HSE06 run on tetragonal GdSF [P4/nmm, tetragonal] finished: calculated widest gap in the density of states around EF = 1.799 eV, calculated HOMO-LUMO energy gap ΔEHL = 1.799 eV, largest local magnetic moment (spin contribution) = 6.978 μ_B [experiment: band gap 2.53 eV (optical absorption edge)]
r2SCAN+D3(BJ) run on rhombohedral chromium sulfide (CrS2) [R3m, rhombohedral], neutral point defect O_{i}, periodic cell with 48 atoms finished: calculated widest gap in the density of states around EF = 0.540 eV, calculated HOMO-LUMO energy gap ΔEHL = 0.540 eV
r2SCAN run on monoclinic ordered GeSe0.4Te0.6 [Cm, monoclinic], neutral point defect V_{Ge} (site 4 of 5), periodic cell with 30 atoms finished: calculated widest gap in the density of states around EF = 0.658 eV, calculated HOMO-LUMO energy gap ΔEHL = 0.000 eV
HSEsol run on monoclinic ZrCl2I2 [P2/c, monoclinic], neutral point defect V_{Cl}, periodic cell with 30 atoms finished: calculated widest gap in the density of states around EF = 1.785 eV, calculated HOMO-LUMO energy gap ΔEHL = 1.044 eV, total magnetic moment per cell = 1 μ_B, largest local magnetic moment (spin contribution) = 0.563 μ_B